DFT results

| crystal | space group | method | remark | formation energy [eV/atom] | lab value |
|---|---|---|---|---|---|
| β′-Cu4Ti | - | AM05 | - | -0.08 | Cu4Ti (Pnma): formation enthalpy = -27.65 kJ/mol, or -0.05731 eV/atom (calorimetry) |
| NiAsS | Pmn2_1 | r2SCAN+rVV10 | - | -0.44 | - |
| W3Si4 | I4/mmm | SevenNet-0 (machine-learned potential) | - | -0.36 | - |
| Sn2Ru2Ba | I4/mmm | vdW-DF-cx | doubtful: it includes the strain energy of another functional's geometry | -0.22 | - |
| VLi3Se4 | P-43m | rSCAN | doubtful: it includes the strain energy of another functional's geometry | -1.11 | - |
| PdK2O2 | Cmc2_1 | MACE-MPA-0 (machine-learned potential) | - | -1.13 | - |
| CuK4RbO2S | P4/mmm | HSE06 | - | -1.08 | - |
| TaRuIrCo | Pmmm | LAK | - | -0.32 | - |
| Sn3SrO4 | P-62c | MACE-MPA-0 (machine-learned potential) | - | -1.80 | - |
| PdHfBa2O6 | Fm-3m | r2SCAN | - | -2.63 | - |
| V3Zr | Fm-3m | PBEsol | - | 0.20 | - |
| In4PdNi | P4/mmm | r2SCAN | - | -0.33 | - |
| TiSiC2 | P6_3mc | PBEsol | - | -0.10 | - |
| AlGa3N3As | Pm | LDA | - | -0.61 | - |
| SnLiNO | R3m | LDA | doubtful: it includes the strain energy of another functional's geometry | -1.11 | - |
| GaAuO2 | P6_3/mmc | r2SCAN-L | - | -1.30 | - |